First-principles data

crystal; space group; system; measured; functional; remark; result
rock-salt ScN; -; -; -; PBEsol; -; density of states within about 0.2 eV of the Fermi level 0.030 states/eV per atom
trigonal Mg3Cd3Se5Te; P3m1, #156; -; -; PBEsol; -; volume 28.1 Å³/atom
orthorhombic ReRh2; Cmcm, #63; -2% biaxial strain in the (010) plane; -; r²SCAN; -; volume 13.5 Å³/atom
Nb3W2Al; P4/mmm; -; -; r²SCAN; -; resistivity at 300 K 27.6 μΩ cm
tetragonal MoInO4; I41md, #109; -; -; PBEsol; -; "density of states within about 0.4 eV of the Fermi level 0.394 states/eV per atom; spin polarisation near the Fermi level 34.02 %; shear modulus (Hill average) 64.24 GPa; Young's modulus (Hill average) 173.9 GPa; elastic constant C11 378.6 GPa; elastic constant C12 45.29 GPa"
orthorhombic ordered In2Sb0.5As2.5; Imm2, #44; -; -; r²SCAN; -; "density 5.330 g/cm³; mean distance to the nearest neighbour 2.664 Å; lattice constant a 4.310 Å; lattice constant b 22.68 Å; lattice constant c 6.093 Å; mean distance from the Sb site to its 4 nearest neighbours 2.825 Å"
rhombohedral Sr4OSe3; R-3m, #166; -; -; r²SCAN; -; hole mass (harmonic mean over directions) 0.526 m_e
MoRu3Si4; R3; -; -; WC; -; calculated band gap 0.00 eV
triclinic Zn4SeS3Br4; P1, #1; -; -; PET-MAD-S 1.6+D3(BJ) (machine-learned potential); -; formation energy -0.84 eV/atom
IrO2; P42/mnm; +2% uniaxial strain along [100]; -; HISS; -; "density of states within about 0.2 eV of the Fermi level 0.360 states/eV per atom; energy relative to the unstrained cell 1.794 meV/atom; uniaxial stress, positive in tension 2.897 GPa"
orthorhombic ordered BaMg0.5Cd0.5Pt2In; C222, #21; -; -; mBEEF; -; formation energy -0.76 eV/atom
monoclinic SiS2F5; C2/m, #12; on the lattice of SiSe2F5; -; r²SCAN; -; calculated band gap 0.00 eV
rhombohedral Ni3InSnSe2; R-3m, #166; -; -; PET-OMat-S (machine-learned potential); -; formation energy -0.32 eV/atom
orthorhombic CsRbAuAs; Ama2, #40; -; -; PBEsol; -; bulk modulus 19 GPa
hexagonal InGaO3; -; -2.25% uniaxial strain along [11-20]; unstrained InGaO3 (P63/mmc): volume 11.42 Å³/atom (diffraction); PBEsol; -; volume 11.5 Å³/atom
BaPtZn; P-6m2; -; -; PET-MAD-S 1.6 (machine-learned potential); -; lowest optical phonon at the zone centre (negative if imaginary) 69.48 cm⁻¹
rhombohedral ZrSn2Se6; R-3, #148; -; -; SCAN+rVV10; -; formation energy -0.67 eV/atom
IrAg2Cu3; P2/m; -; -; r²SCAN; -; formation energy 0.19 eV/atom
orthorhombic VWS4; Amm2, #38; on the lattice of NbWS4; -; BEEF-vdW; -; magnetic moment 0.16 μB/atom
monoclinic La2Ag3Ga; Cm, #8; -; -; vdW-DF2; doubtful; volume 27.2 Å³/atom
hexagonal WP; P-6m2, #187; -; -; r²SCAN; -; "elastic constant C33 555.8 GPa; elastic constant C44 184.3 GPa; highest zone-centre vibration of the computed cell 403.8 cm⁻¹; Poisson's ratio (Hill average) 0.246; longitudinal speed of sound in a polycrystal 6.120 km/s; transverse speed of sound in a polycrystal 3.550 km/s"
tetragonal ScTiCu4GeAl; P4/mmm, #123; -; -; r²SCAN; -; density of states within about 0.2 eV of the Fermi level 0.333 states/eV per atom
orthorhombic Be2CdSe2Te; Cmc21, #36; -; -; PBEsol; -; static dielectric constant 10.3
trigonal Ba2CdH6; P-3m1, #164; -; -; r²SCAN; -; hole mass (harmonic mean over directions) 0.620 m_e